Simulation summary

monoclinic RuBiSb [P2_1/c], (010) surface plane, 6.8 Å thick film / GGA-PBEsol / surface energy σ 1.12 J/m^2
Li4V4Os4Sn3Pb [P-43m] / r²SCAN / mixing energy relative to LiVOsSn and LiVOsPb in the F-43m structure -0.154 meV per atom
cubic HfFeRhAl [F-43m], (110) surface plane, 10.8 Å thick film / GGA-PBEsol / total magnetic moment per atom 0.15 μ_B/atom
4H-silver / r²SCAN / a-axis length 2.902 Å / c-axis lattice parameter 9.498 Å; vs experimental value: a = 2.886, c = 10 Å (diffraction)
tetragonal Sc5Cu4Al [P4/mmm], (101) surface plane, 12.6 Å thick film / HSE (remark: doubtful) / average DOS within approximately ±0.2 eV of the Fermi level 0.508 states/eV per atom
hexagonal RbPbAs [P6_3mc], neutral V_As defect, 24 atoms/cell / HSE / calculated ε(lowest unoccupied) − ε(highest occupied) 0.000 eV
ReB2-type RuB2 [P63/mmc], (10-10) surface, 5.0 Å film / r²SCAN (remark: doubtful) / average DOS within approximately ±0.2 eV of the Fermi level 0.297 states/eV per atom
tetragonal Ag3PSe4 [I-42m] / GGA-PBEsol / calculated ε(lowest unoccupied) − ε(highest occupied) 0.155 eV / calculated widest band gap in the vicinity of the Fermi level 0.281 eV
D019 Fe3Sn [P63/mmc], W substituting for Sn, 1 in 6 / r²SCAN (remark: doubtful: the cells may differ in a second way, such as a distortion that only some of them made, so their differences needn't come from the stated change) / a-axis length 5.442 Å / c-axis lattice parameter 4.341 Å / mean distance between the dopant and its 12 nearest neighbours 2.676 Å / volume change per atom -1.744 %
rhombohedral Y8GaGe3Te4 [R-3m] / GGA-PBEsol / average DOS within approximately ±0.4 eV of the Fermi level 0.435 states/eV per atom
hexagonal Y3PtAl3Ge2 [P-62m] / HSE / calculated band gap Eg 0.00 eV
orthorhombic YRh2Bi2 [Pmmn], (010) surface plane, 9.5 Å thick film / GGA-PBEsol / surface energy σ 0.88 J/m^2
BaRhTeO6, film, in (11-20) orientation,, film thickness ~8 Å, plane indexed on the ordered lattice / GGA-PBEsol / total magnetic moment per atom 0.11 μ_B/atom
hexagonal MgYPd [P-62m] / r²SCAN+D3(BJ)-ATM / enthalpy of formation -0.70 eV per atom
tetragonal Sr2Rh4GeSb3 [P-4m2] / SCAN+rVV10 / average DOS within approximately ±0.4 eV of the Fermi level 0.587 states/eV per atom
scheelite-type calcium molybdate [I4_1/a], Al_Mo defect, dopant: Al, 12.5% / r²SCAN / calculated widest band gap in the vicinity of the Fermi level 2.374 eV / calculated ε(lowest unoccupied) − ε(highest occupied) 0.487 eV; vs experimental value: undoped CaMoO4 (I41/a): band gap 4.76 eV (single crystal, optical absorption edge)